PbZrO4 (space group P21)
functional: DFT-r2SCAN
V/N: 12.7 Å^3/atom

Sc$_3$SbS$_6$ (space group P$\bar{3}$)
functional: r2SCAN+rVV10
V/N: 22.6 Å^3/atom

K$_2$SeS$_4$ (space group P$\bar{4}$)
functional: HSE06+D3
V/N: 34.6 Å^3/atom

W$_3$Dy$_2$O$_{12}$ (space group R$\bar{3}$c)
functional: DFT-r2SCAN
V/N: 21.9 Å^3/atom
experiment: W3Dy2O12 (C2/c): volume = 13.48 Å³/atom (diffraction)

Zr12As13 (space group P2/m)
functional: DFT-r2SCAN
V/N: 21.2 Å^3/atom

Na11Zr24N36 (space group Pmmm)
functional: DFT-r2SCAN
V/N: 12.4 Å^3/atom

GdBiV5O14(AsO4) (space group C2)
functional: DFT-r2SCAN
V/N: 15.1 Å^3/atom

NbKO$_2$ (space group P$\bar{6}$m2)
functional: r2SCAN+rVV10
V/N: 12.5 Å^3/atom

Ge3TeO9 (space group P21/c)
functional: DFT-r2SCAN
V/N: 15.4 Å^3/atom

AgSO$_4$ (space group P2$_1$/m)
functional: DFT-r2SCAN
V/N: 13.2 Å^3/atom

Ti$_3$Al$_2$Se$_8$Br$_2$ (space group R$\bar{3}$m)
functional: r2SCAN+rVV10
V/N: 28.8 Å^3/atom

CsTa3Se3 (space group P63/m)
functional: DFT-r2SCAN
V/N: 28.0 Å^3/atom

Po$_4$O$_{16}$SeTe$_3$ (space group P1)
functional: r2SCAN+rVV10
V/N: 14.9 Å^3/atom

CsAsS (space group R$\bar{3}$)
functional: r2SCAN+rVV10
V/N: 35.8 Å^3/atom

LiTaO3 (space group Pnma)
functional: DFT-r2SCAN
V/N: 10.1 Å^3/atom
experiment: LiTaO3 (R3c): volume = 10.57 Å³/atom (293 K, diffraction)

BiO$_2$H$_2$F (space group Pmmn)
functional: r2SCAN+D4
V/N: 10.7 Å^3/atom

ZnSbO$_3$F (space group Cm)
functional: r2SCAN+rVV10
V/N: 11.3 Å^3/atom

HgMnTe2 (space group P-4m2)
functional: r2SCAN+rVV10
V/N: 32.6 Å^3/atom

IrB6O12 (space group R-3)
functional: r2SCAN+rVV10
V/N: 11.6 Å^3/atom

AsP$_3$S$_6$ (space group P2$_1$/m)
functional: HSE06+D3
V/N: 22.2 Å^3/atom

Mo$_8$PdCo$_7$Sr$_{16}$O$_{48}$ (space group P$\bar{1}$)
functional: DFT-HSE06
V/N: 12.4 Å^3/atom

Zn$_2$GeTe$_4$ (space group I$\bar{4}$)
functional: r2SCANh
V/N: 30.2 Å^3/atom

ZnTlB$_5$O$_{10}$ (space group P2$_1$/c)
functional: DFT-r2SCAN
V/N: 9.4 Å^3/atom

Cu$_4$GeO$_4$ (space group I$\bar{4}$m2)
functional: DFT-HSE06
V/N: 17.0 Å^3/atom

Ge$_7$PoO$_{16}$ (space group P2)
functional: DFT-HSE06
V/N: 16.3 Å^3/atom

AgCsTeSe$_2$ (space group C2/m)
functional: r2SCAN+rVV10
V/N: 31.5 Å^3/atom

Be$_9$Zn$_3$PoSe$_{11}$ (space group P3m1)
functional: r2SCANh
V/N: 19.1 Å^3/atom

Al$_2$MgTe$_4$ (space group R$\bar{3}$m)
functional: rev-vdW-DF2
V/N: 31.2 Å^3/atom

Ta2N (space group P-3m1), no spin
functional: DFT-r2SCAN
V/N: 13.3 Å^3/atom

Hf$_5$Ca$_3$C$_5$O$_3$ (space group P4/nmm)
functional: DFT-r2SCAN
V/N: 12.9 Å^3/atom

Hg$_2$Ta$_3$C$_2$ (space group R$\bar{3}$m)
functional: DFT-r2SCAN
V/N: 15.1 Å^3/atom

Na$_7$EuBe$_8$GeO$_{32}$As$_7$ (space group C2)
functional: DFT-r2SCAN
V/N: 12.3 Å^3/atom